Computed values

Calculations on N1 Zr2 (P$\bar{3}$m1, trigonal) with r2SCAN+SOC yield a ΔH$_f$ of -1.35 eV per atom. With SevenNet-l3i5 (machine-learned potential), we obtain for K2CdPbO4 (P2/m) a ΔH$_f$ of -1.22 eV per atom. With HSE06, we obtain for Br1 F1 Tl2 (R$\bar{3}$m, rhombohedral) a ΔH$_f$ of -1.32 eV per atom. Calculations on Ag2 Cd1 S4 Ti1 (I$\bar{4}$, tetragonal) with r2SCAN yield a ΔH$_f$ of -0.81 eV per atom. Calculations on Cu1 Ta2 W2 (I4/mmm, tetragonal) with MS-B86bl yield a ΔH$_f$ of 0.06 eV per atom. Calculations on CrB-type YGe with r2SCAN+SOC (remark: doubtful: it includes the strain energy of another functional's geometry) yield a ΔH$_f$ of -0.99 eV per atom. With PBEsol, we obtain for baddeleyite-type NbNO a ΔH$_f$ of -1.90 eV per atom. Calculations on Ca1 Cd2 O4 Rb2 (C2/m, monoclinic) with MACE-MPA-0+D3(BJ) (machine-learned potential) yield a ΔH$_f$ of -1.67 eV per atom. Calculations on HfTaNi4Si4 (Cmmm) with MS0 yield a ΔH$_f$ of -0.50 eV per atom. Calculations on ordered Ba$_{0.5}$Sr$_{0.5}$FeS$_3$ (Fm$\bar{3}$m, cubic) with PBEsol yield a ΔH$_f$ of -0.94 eV per atom. Calculations on Al5 As2 Bi1 Se3 (Pmm2, orthorhombic) with PBEsol+D3(BJ) yield a ΔH$_f$ of -0.39 eV per atom. Calculations on Ge4 La2 Mn2 Ni1 Pd1 (C222, orthorhombic) with HSE06 (remark: doubtful) yield a ΔH$_f$ of -0.78 eV per atom. With r2SCAN, we obtain for YIr (P63/mmc) a ΔH$_f$ of -0.84 eV per atom. In experiments on YIr (Pm-3m), the formation enthalpy is -132 kJ/mol, or -0.683 eV/atom (powder, direct synthesis calorimetry at 1473 K). Calculations on AgCu (P4/nmm) with r2SCAN yield a ΔH$_f$ of 0.08 eV per atom. Calculations on Cd2 Fe1 (Cmcm, orthorhombic) with SevenNet-0 (machine-learned potential) yield a ΔH$_f$ of 0.28 eV per atom. With PBEsol, we obtain for Ag1 Zn2 Zr3 (P4/mmm, tetragonal) a ΔH$_f$ of -0.21 eV per atom. Calculations on Al2 I6 Sn1 (R3, rhombohedral) with SevenNet-0+D3(BJ) (machine-learned potential) yield a ΔH$_f$ of -0.85 eV per atom. With PET-OMat-S (machine-learned potential), we obtain for Hf3TiRh4P4 (P-43m) a ΔH$_f$ of -0.97 eV per atom. Calculations on In5NAs4 (Imm2) with TM (remark: doubtful: it includes the strain energy of another functional's geometry) yield a ΔH$_f$ of -0.06 eV per atom. Calculations on Ge1 Ir1 Pd1 Si1 (Cmmm, orthorhombic) with optPBE-vdW yield a ΔH$_f$ of -0.20 eV per atom. With SevenNet-l3i5 (machine-learned potential), we obtain for Ga2 Ge2 O8 Sr1 (P$\bar{3}$, trigonal) a ΔH$_f$ of -2.00 eV per atom. With r2SCAN-L, we obtain for TiRuCN (P-3m1) a ΔH$_f$ of -0.30 eV per atom. Calculations on C3 Ge1 Si6 Sn2 (Fmm2, orthorhombic) with rSCAN (remark: doubtful: it includes the strain energy of another functional's geometry) yield a ΔH$_f$ of 0.38 eV per atom. Calculations on MgSi4 (I4/m) with HSE06 (remark: doubtful: it includes the strain energy of another functional's geometry) yield a ΔH$_f$ of 0.37 eV per atom. Calculations on In3 Ir1 La1 (I4mm, tetragonal) with r2SCAN (remark: doubtful: it relaxed to a cell whose proportions differ from the given one's by over 8%) yield a ΔH$_f$ of -0.52 eV per atom. With rSCAN, we obtain for Hf1 Pt1 Zn1 (P$\bar{6}$2m, hexagonal) (remark: doubtful: it includes the strain energy of another functional's geometry) a ΔH$_f$ of -0.88 eV per atom. With PET-MAD-S 1.6 (machine-learned potential), we obtain for Pt7Sn (Fm-3m) a ΔH$_f$ of -0.20 eV per atom. Calculations on La1 O6 Os1 Ra2 (Fm$\bar{3}$m, cubic) with HSE06 (remark: not the ground state) yield a ΔH$_f$ of -2.43 eV per atom. Calculations on Co2 Ni5 Pt1 (I4/mmm, tetragonal) with r2SCAN yield a ΔH$_f$ of -0.03 eV per atom. Calculations on ordered Mg$_{0.2}$Hg$_{0.4}$Zn$_{0.4}$Se (Imm2, orthorhombic) with HSE06 yield a ΔH$_f$ of -0.74 eV per atom. Calculations on Cd3 Sn1 Te4 (I$\bar{4}$2m, tetragonal) with LAK yield a ΔH$_f$ of -0.44 eV per atom. Calculations on CaCuAl (I4/mmm) with r2SCAN yield a ΔH$_f$ of -0.27 eV per atom.